Computed values

We ran r2SCAN on Li2Ti2VN5 in C2/c and found that its energy of formation is -1.4 eV/atom. When HoOCl in #59 is calculated with r2SCAN+rVV10, the energy of formation is -3.5 eV/atom. In experiments on HoOCl (P4/nmm), the formation enthalpy is -996.3 kJ/mol (powder, average of published experimental values).